## Ca3Ga2O6 [I4/mmm], (101) surface, 3.7 Å film
DFT-HSE06 results
calculated energy gap: 3.71 eV

## LaLuO3 [P3m1], (11-20) surface, 3.7 Å film
HSE06@PBE results
calculated energy gap: 4.38 eV
expt.: LaLuO3 (Pnma): optical gap = 5.6 eV (at an unstated temperature, on a single crystal)

## AuBa2N [R-3m, #166], (11-20) slab, 18.0 Å slab
DFT-HSE06 results
calculated energy gap: 1.12 eV

## GaAlPd2Mg6 [Pmm2, #25]
HISS+SOC results
calculated energy gap: 0.00 eV

## Zn2Ni2Ge [P-3m1, #164], (10-10) slab, 6.8 Å slab
DFT-r2SCAN results
calculated energy gap: 0.00 eV

## CoAuSn6 [R-3], (10-10) surface, 9.1 Å film
HSEsol results
calculated energy gap: 0.00 eV

## ilmenite-type calcium metastannate
DFT-PBEsol results
calculated energy gap: 3.08 eV
expt.: band gap = 4.4 eV (powder, optical absorption)

## CoLaBC [P4/nmm, #129], (100) slab, 9.3 Å slab
DFT-HSE06 results
calculated energy gap: 0.00 eV

## FeMo2Ta3 [P4/mmm, #123]
DFT-HSE06 results
calculated energy gap: 0.00 eV

## marcasite-type osmium ditelluride, (010) slab, 12.8 Å slab
DFT-r2SCAN results
remark: doubtful: the gap is so narrow that the bands may be crossed or inverted
calculated energy gap: 0.03 eV

## OsYBa2O6 [Fm-3m, #225]
DFT-PBEsol results
remark: not the ground state
calculated energy gap: 0.00 eV

## Al4RhY2Ge2 [I4/mmm, #139], (100) slab, 4.2 Å slab
HISS results
calculated energy gap: 0.00 eV

## ThNa2K2O4 [C2/m, #12], (001) slab, 7.1 Å slab
DFT-HSE06 results
calculated energy gap: 2.52 eV

## La4Cs4SeS3Te4 [R3m]
DFT-PBEsol results
calculated energy gap: 1.52 eV

## CrLiKO4 [I-4, #82], (100) slab, 8.3 Å slab
r2SCAN+rVV10 results
calculated energy gap: 3.06 eV

## Sc2O2ClBr [Pmm2, #25]
rVV10 results
calculated energy gap: 3.22 eV

## Rb2OsO2F4 [C2/m]
DD-RSH-CAM results
calculated energy gap: 6.40 eV

## Al2In2PSb3 [Cm, #8], (010) slab, 6.6 Å slab
HSEsol results
calculated energy gap: 0.75 eV

## InCaBr3, (010) slab, thickness ≈ 14 Å, Tl substituted for the outermost In
HISS+SOC results
calculated energy gap: 3.27 eV

## SnZnTi2 [I4/mmm, #139], (100) slab, 8.0 Å slab
DFT-PBEsol results
calculated energy gap: 0.00 eV

## PbCs2Cl2Br2 [I4/mmm, #139], (100) slab, 11.2 Å slab
DFT-HSE06 results
calculated energy gap: 3.95 eV

## AlB2P2As [I-4m2, #119], (100) slab, 3.4 Å slab
DFT-HSE06 results
calculated energy gap: 1.94 eV

## Ga2GeSe [I-42d]
DFT-HSE06 results
calculated energy gap: 1.13 eV

## disodium acetylide [Immm, #71], (010) slab, 13.5 Å slab
DFT (LDA) results
calculated energy gap: 3.11 eV